CeSbTe (P4/nmm): theory against experiment

Lattice constant a. Measurements give 4.37 Å (diffraction). Calculations give 4.318 Å with DFT (PBEsol).